Simulation summary

C6Si5Zr in P3m1, at the lattice parameters of TiSi5C6 | HSE03 | calculated minimum direct energy gap: 1.539 eV
MgNb2O6 in P-421m, +0.75% uniaxial strain along [110] | HSE06@PBE | calculated minimum direct energy gap: 4.554 eV [lab value: unstrained MgNb2O6 (Pbcn): optical gap = 4.2 eV (single crystal, 15 K, optical absorption edge)]
yttrium aluminum oxide (Y5Al3O12) in P-1, at the lattice parameters of Al3In5O12 | PBE0@PBE | calculated minimum direct energy gap: 8.061 eV
indium scandium aluminum nitride (In2ScAlN4) in P3m1, at the lattice parameters of In2GaAlN4 | GW (G0W0 from PBE) | calculated minimum direct energy gap: 1.632 eV
LiBiO3 (lithium bismuthate) in R-3c | HSE06+D3(BJ) | calculated minimum direct energy gap: 1.779 eV [lab value: LiBiO3 (Pccn): optical gap = 1.7 eV (diffuse reflectance)]
Cd3Se2Te in P3m1 | PBE0@PBE | calculated minimum direct energy gap: 1.565 eV
ZrSiO4 in P-4m2, on the lattice of ZrTiO4 | optB88-vdW | calculated minimum direct energy gap: 1.070 eV
wurtzite ZnO in P63mc, +1.8% shear strain between [0001] and [11-20] | DFT-PBE | calculated minimum direct energy gap: 0.711 eV [lab value: unstrained ZnO (P63mc): band gap = 3.16 eV (powder, diffuse reflectance)]
CoRh2O4 in Fd-3m, -2% biaxial strain in the (001) plane | DFT-PBEsol (remark: doubtful: the gap is so narrow that the bands may be crossed or inverted) | calculated minimum direct energy gap: 0.153 eV
MoSSe3W, ultrathin sheet | DFT-r2SCAN | calculated minimum direct energy gap: 1.686 eV
indium gallium aluminum phosphide (InGaAlP3) in P3m1, under biaxial strain of -3% in the (0001) plane, other dimensions fixed | GW (G0W0 from PBEsol) | calculated minimum direct energy gap: 1.964 eV
hexagonal germanium dioxide | B3LYP | calculated minimum direct energy gap: 5.648 eV [lab value: band gap = 6.6 eV (hexagonal, quartz type)]
Ge2SSe, sheet, +1% biaxial strain in its plane | DFT-PBE | calculated minimum direct energy gap: 1.542 eV
BeZnSeTe in P3m1, +1.5% biaxial strain in the (0001) plane, other dimensions held | optB88-vdW | calculated minimum direct energy gap: 1.361 eV
cubic sodium tantalate, under 8 GPa pressure | HSE06@PBE | calculated minimum direct energy gap: 4.959 eV [lab value: NaTaO3 (perovskite, Pnma) at ambient pressure: band gap = 4.0 eV (powder, solid-state synthesis at 850 °C)]
NaLaS2 (sodium lanthanum sulfide) in I41/amd, relaxed from Fdd2 | DFT-HSE06 | calculated minimum direct energy gap: 3.300 eV
LiOH (lithium hydroxide) in R3m | PBE0 | calculated minimum direct energy gap: 7.511 eV
Br3I3Na2Sn in Fmm2 | DFT (LDA) (remark: doubtful: it relaxed to a cell whose proportions differ from the given one's by over 8%) | calculated minimum direct energy gap: 0.219 eV
B2NP in R3m, under biaxial strain of +3% in the (0001) plane, other dimensions fixed | HSE06@PBE | calculated minimum direct energy gap: 2.052 eV
BN (boron nitride), ultrathin sheet | DFT-HSE06 | calculated minimum direct energy gap: 6.117 eV
La4N2O3 in Pnnm | DFT-PBE | calculated minimum direct energy gap: 2.307 eV
SrTiO3 in Amm2 | GW (G0W0 from PBE) | calculated minimum direct energy gap: 4.036 eV [lab value: SrTiO3 (cubic perovskite, Pm-3m): smallest direct gap = 3.75 eV (Γ-Γ)]
SnSiO4 in P-3m1 | LAK | calculated minimum direct energy gap: 2.334 eV
scandium indium aluminum nitride (Sc2In3AlN6) in Fmmm, +0.75% [010]/[001] shear strain | DFT-PBE | calculated minimum direct energy gap: 1.035 eV